First-principles data

ScIn3N4 (space group P-43m) was studied in r2SCAN meta-GGA, where its volume per atom equals 15.3 Å³/atom. carbon ditelluride (CTe2) (space group R-3c) was studied in rVV10, where its volume per atom equals 33.4 Å³/atom. Within r2SCAN meta-GGA, Zr5Al2 (space group C2/m) (at 6 GPa) is found to have a volume per atom of 19.8 Å³/atom. Within HSE06 hybrid DFT, Cd2ZnS3 (space group P3m1) is found to have a volume per atom of 23.6 Å³/atom. Within PET-MAD-S 1.6 (machine-learned potential), WC-type HfS (space group P-6m2) is found to have a volume per atom of 17.1 Å³/atom. Hf2MnIr (space group Fm-3m) was studied in PET-OMat-S (machine-learned potential), where its volume per atom equals 16.6 Å³/atom. KTaO3 (space group Pm-3m) (+2% uniaxial strain along [111]) was studied in DFT-LDA, where its volume per atom equals 12.5 Å³/atom. In experiments on unstrained KTaO3 (Pm-3m), the volume is 12.69 Å³/atom (298 K, diffraction). In3Al3P2Sb4 (space group P3m1) (at 3 GPa) was studied in HISS, where its volume per atom equals 27.3 Å³/atom. AlRh2Ni (space group P4/mmm) was studied in DFT (PBEsol), where its volume per atom equals 12.6 Å³/atom. Hf2ZnN (space group R-3m) was studied in PET-OMat-S (machine-learned potential), where its volume per atom equals 15.6 Å³/atom. Within rVV10, WVTe4 (space group P-6m2) is found to have a volume per atom of 26.7 Å³/atom. Within N12, Cs2YbCl4 (space group I4/mmm) is found to have a volume per atom of 34.7 Å³/atom. Within DFT (PBEsol), IrIn6 (space group P4/mmm) (-3% biaxial strain in the (001) plane) is found to have a volume per atom of 23.1 Å³/atom. Within r2SCAN meta-GGA, BaLaAl2O6 (space group Fm-3m) is found to have a volume per atom of 11.4 Å³/atom. Rb2CdF2I2 (space group I4/mmm) (-1.5% biaxial strain in the (001) plane) was studied in r2SCAN meta-GGA, where its volume per atom equals 28.2 Å³/atom. Within PBEsol+D3(BJ)+SOC, wurtzite MgSe (space group P63mc) is found to have a volume per atom of 25.3 Å³/atom. Within r2SCAN meta-GGA, palmierite-type strontium orthovanadate (-2.4% biaxial strain in the (0001) plane) is found to have a volume per atom of 13.6 Å³/atom. When unstrained Sr3V2O8 (R-3m) is measured, the volume is 14.10 Å³/atom (diffraction). L11 PdAg (space group R-3m) was studied in optB88-vdW, where its volume per atom equals 16.3 Å³/atom. Within r2SCAN meta-GGA, Mg2Al2O5 (space group Ima2) is found to have a volume per atom of 9.7 Å³/atom. Within r2SCAN meta-GGA, MgY2Co2 (space group Immm) (at 1.5 GPa) is found to have a volume per atom of 19.2 Å³/atom. Within DFT (PBEsol), BeZr (space group Cmcm) is found to have a volume per atom of 15.6 Å³/atom. Sc2As (space group P4/nmm) was studied in BEEF-vdW, where its volume per atom equals 20.0 Å³/atom. Within r2SCAN meta-GGA, ordered Hg0.8Cd0.2Se0.4Te0.6 (space group Imm2) is found to have a volume per atom of 32.9 Å³/atom. Within DFT (PBEsol), AuSn2In (space group I4/mmm) is found to have a volume per atom of 23.3 Å³/atom. ordered Mg0.5Cd0.5Cu (space group Fm-3m) was studied in DFT (PBEsol), where its volume per atom equals 15.1 Å³/atom. CdNSe3 (space group R-3) was studied in rVV10, where its volume per atom equals 22.0 Å³/atom. Within DFT (PBEsol), potassium metatitanate (K2TiO3) (space group Imm2) is found to have a volume per atom of 15.4 Å³/atom. CrSi2-type tantalum digermanide was studied in TM, where its volume per atom equals 15.7 Å³/atom. As measured, TaGe2 (P6222) has a volume of 15.79 Å³/atom (diffraction). Within rVV10, 1T-palladium diselenide (at 4 GPa) is found to have a volume per atom of 20.0 Å³/atom. In the lab, PdSe2 (Pbca) at ambient pressure shows a volume of 21.20 Å³/atom (diffraction). CaRh3InGe (space group P-6m2) was studied in HSE06 hybrid DFT, where its volume per atom equals 18.6 Å³/atom. In4Au4BiSb3 (space group P-43m) was studied in HSE06 hybrid DFT, where its volume per atom equals 25.5 Å³/atom. Within GAM, C54 titanium digermanide is found to have a volume per atom of 15.2 Å³/atom. Measurements on it find a volume of 15.97 Å³/atom (diffraction).